## tephroite (manganese(II) orthosilicate)
PBE results
longitudinal sound speed cl: 6.39 km s⁻¹
transverse speed of sound: 3.08 km s⁻¹
characteristic Debye temperature Θ: 447 K
observed: longitudinal speed of sound 6.988 km/s (olivine, single crystal, 298 K, Hill average of single-crystal constants, resonance), transverse speed of sound 3.636 km/s (olivine, single crystal, 298 K, Hill average of single-crystal constants, resonance), Debye temperature 535.2 K (olivine, single crystal, 298 K, from elastic constants, Hill average of single-crystal constants, resonance)

## Th3P4-type La₃Te₄
RPBE results
longitudinal sound speed cl: 3.29 km s⁻¹
transverse speed of sound: 1.69 km s⁻¹
characteristic Debye temperature Θ: 175 K
observed: Debye temperature 205 K (calorimetric, low-temperature heat capacity)